DFT results

Calculations on CsAgTe [P4/nmm, No. 129] with HSE06+D3 yield a calculated minimum direct band gap of 1.87 eV, a calculated fundamental gap including spin–orbit effects of 1.50 eV, a calculated density of 6.25 g cm⁻³ and an E_compound − E_competing phases of 8 meV per atom.

Calculations on LiHg₂Cd₈MoS₁₂ [P1, No. 1] with HSE06 yield a calculated minimum direct band gap of 0.79 eV.

With r2SCAN+U+rVV10, we obtain for V₂OF₈ [Cc, No. 9] a calculated minimum direct band gap of 2.49 eV.

With HSE06, we obtain for scandium vanadate (ScVO₄) [C2/m, No. 12] a calculated minimum direct band gap of 4.41 eV. Measurements on ScVO4 (I41/amd) find an optical gap of 3.49 eV (77 K, lowest band of the luminescence excitation spectrum).

Calculations on Na₃Bi₂O₆ [P2/c, No. 13] with HSE06 yield a calculated minimum direct band gap of 0.60 eV.

Calculations on IrP3O9 [P-6c2] with HSE06 yield a calculated minimum direct band gap of 4.21 eV and a calculated fundamental gap including spin–orbit effects of 3.99 eV.

With HSE06, we obtain for Sr₆ScAl(BO₃)₆ [R3̄, No. 148] a calculated minimum direct band gap of 6.92 eV and a calculated fundamental gap including spin–orbit effects of 6.89 eV.

With HSE06, we obtain for In₂Al₄AsP₅ [Cm, No. 8] a calculated minimum direct band gap of 2.57 eV.

With HSE06, we obtain for cesium bismuth molybdate (CsBiMo₂O₈) [Pccm, No. 49] a calculated minimum direct band gap of 3.55 eV and a calculated fundamental gap including spin–orbit effects of 3.26 eV.

With r2SCAN+rVV10, we obtain for lanthanum niobate (LaNbO₄) [Pbcn, No. 60] a calculated minimum direct band gap of 4.67 eV. Experiment gives LaNbO4 (monoclinic fergusonite, C2/c) a band gap of 4.35 eV (powder, UV-vis diffuse reflectance).

Calculations on CsTi3O6 [Immm] with HSE06 yield a calculated minimum direct band gap of 0.57 eV.

Calculations on K2WO4 [C2/m] with HSE06 yield a calculated minimum direct band gap of 6.40 eV and a calculated fundamental gap including spin–orbit effects of 6.20 eV.

Calculations on Mg₂ZnO₃ [Pnma, No. 62] with HSEsol yield a calculated minimum direct band gap of 4.48 eV, a calculated density of 4.86 g cm⁻³ and an E_compound − E_competing phases of 30 meV per atom.

With r²SCAN, we obtain for RbBa₂Sr₂Ca₂H₅S₄ [I4/mmm, No. 139] a calculated minimum direct band gap of 3.00 eV.

Calculations on Sr3Ce2O6 [C2/m] with HSE06 yield a calculated minimum direct band gap of 2.71 eV and a calculated fundamental gap including spin–orbit effects of 2.61 eV.

Calculations on Tb2MgZrO6 [P21/c] with r2SCANh (remark: 4f levels left out) yield a calculated minimum direct band gap of 6.12 eV.

With HSE06, we obtain for barium fluorosilicate (BaSiF₆) [R3̄m, No. 166] a calculated minimum direct band gap of 10.17 eV and a calculated fundamental gap including spin–orbit effects of 10.17 eV.

Calculations on GeSi₇ [P4̄3m, No. 215] with HSE06 yield a calculated minimum direct band gap of 0.96 eV and a calculated fundamental gap including spin–orbit effects of 0.93 eV.

Calculations on calcium orthostannate (Ca₂SnO₄) [Pbam, No. 55] with HSE06 yield a calculated minimum direct band gap of 4.62 eV. As measured, it has a band gap of 5.05 eV.

Calculations on Mg₂VO₃ [Immm, No. 71] with r²SCAN yield a calculated minimum direct band gap of 2.16 eV.

Calculations on ZnInGaSnN4 [P-421m] with r²SCAN yield a calculated minimum direct band gap of 0.32 eV.

With HSE06+D3, we obtain for Ag2In2TeS3 [C2] a calculated minimum direct band gap of 1.41 eV, a calculated fundamental gap including spin–orbit effects of 1.36 eV, a calculated density of 5.43 g cm⁻³ and an E_compound − E_competing phases of 52 meV per atom.

With HSE06, we obtain for PbNbF₆ [R3̄m, No. 166] a calculated minimum direct band gap of 2.27 eV.

Calculations on Ta₃TeBr₇ [P3m1, No. 156] with HSE06 yield a calculated minimum direct band gap of 1.44 eV and a calculated fundamental gap including spin–orbit effects of 1.44 eV.